At the HISS level, a (100)-oriented LiNa2PSe4 surface [#82] (d_slab = 3.6 Å) shows a calculated smallest direct gap of 3.441 eV.
At the HSE06 hybrid DFT level, FeLiN [#31] (remark: doubtful) shows a calculated smallest direct gap of 0.909 eV.
At the DFT-LDA level, a (110)-oriented monoclinic wolframite NbO4Sc surface (d_slab = 11.0 Å) shows a calculated smallest direct gap of 2.922 eV. Measurements on NbO4Sc (P2/c) find an optical gap of 4.8 eV (from a fit with excitons, not a Tauc plot, at room temperature, by diffuse reflectance, on a powder).
At the HSEsol level, a (010)-oriented F2O3Sr4 surface [#12] (d_slab = 5.4 Å) shows a calculated smallest direct gap of 2.570 eV.
At the r2SCAN meta-GGA level, MgN4WZn2 [#121] shows a calculated smallest direct gap of 2.672 eV.
At the HSEsol level, a (11-20)-oriented ordered GeS0.5Se0.25Te0.25 surface [#160] (d_slab = 9.8 Å) shows a calculated smallest direct gap of 1.489 eV.
At the HISS level, CdSe3Zn2 [#9] shows a calculated smallest direct gap of 2.383 eV.
According to HISS, AsGa3P2 [#9] has a calculated smallest direct gap of 2.540 eV.
At the SCAN level, a (11-20)-oriented Cd2HgS3 surface [#156] (d_slab = 4.1 Å) shows a calculated smallest direct gap of 2.026 eV.
According to sX-LDA, a freestanding sheet of Ge2H3Si10 (F substitution at the outermost H sites) has a calculated smallest direct gap of 1.213 eV.
At the HSE12 level, a (100)-oriented Al2InSb3 surface [#5] (d_slab = 20.0 Å) shows a calculated smallest direct gap of 1.468 eV.
According to r2SCAN meta-GGA, a (010)-oriented GeSi2 surface [#11] (hydrogen-terminated film, 7.8 Å thick) has a calculated smallest direct gap of 1.460 eV.
At the DFT-LDA level, BaBiFS2 [#129] shows a calculated smallest direct gap of 0.764 eV.
According to GW (G₀W₀@r2SCAN), BaMgAsF [P4/nmm] has a calculated smallest direct gap of 2.575 eV.
At the GAM level, a (11-20)-oriented RbScTe2 surface [#194] (d_slab = 6.4 Å) shows a calculated smallest direct gap of 0.813 eV.
According to HSEsol, the (010) surface of imiterite (Ag2HgS2) [P21/c] (11.8 Å film) has a calculated smallest direct gap of 1.621 eV.
According to rev-vdW-DF2, AsB2N [#5] has a calculated smallest direct gap of 1.392 eV.
According to HSE06+D3, a freestanding sheet of H4IP [#129] (3-layer slab) has a calculated smallest direct gap of 4.106 eV.
At the HISS+SOC level, LaO6Sc2Y [#31] shows a calculated smallest direct gap of 7.044 eV.
At the DFT (PBEsol) level, a (100)-oriented HNSr surface [#107] (d_slab = 9.4 Å) shows a calculated smallest direct gap of 0.394 eV.
At the HSE12+SOC level, the (110) surface of La2PtN2 [I4/mmm] (10.5 Å film) shows a calculated smallest direct gap of 0.497 eV.
According to DFT (PBEsol), the (010) surface of Ga3Al2NP4 [Cm] (3.7 Å film) has a calculated smallest direct gap of 2.282 eV.
At the HSE12 level, the (010) surface of MgPb2SnSe4 [C2/m] (8.3 Å film) shows a calculated smallest direct gap of 2.016 eV.
According to r2SCAN meta-GGA, a (100)-oriented CsI3Yb surface [#62] (d_slab = 8.6 Å) (remark: doubtful) has a calculated smallest direct gap of 1.227 eV.